When V4O3F2 in P-3m1 is calculated with r²SCAN+U+rVV10, the interlayer sliding barrier is 5.06 meV/Å^2 and the interlayer slip barrier (harder-to-shear interface if there are two) is 5.06 meV/Å^2.

We ran r2SCAN on LiVN2F4 in I-4 and found that its formation energy from the elements is -2.3 eV/atom.

We ran r²SCAN+rVV10 on Zr2Mn4BeN2 in Ama2 and found that its V/N is 13 Å3/atom.

We ran HSE06 on CsCuF6 in R-3m and found that its magnetization M is 0.0 μB per atom.

When BaCdSiSe4 in Ama2 is calculated with r²SCAN+rVV10, the magnetization M is 0.0 μB per atom.

We ran HSE06 on K2BaO2 in Cc and found that its magnetization M is 0.0 μB per atom.

We ran r2SCAN on La3In in I4/mmm and found that its V/N is 33 Å3/atom. In experiments on La3In (Pm-3m), the volume is 32.88 Å³/atom (diffraction).

When cotunnite tantalum oxynitride is calculated with r2SCAN, the density ρ is 12.76 g/cm³, the energy relative to the most stable decomposition products is 259 meV atom⁻¹ and the cohesive energy (E_coh) is 7.12 eV/atom.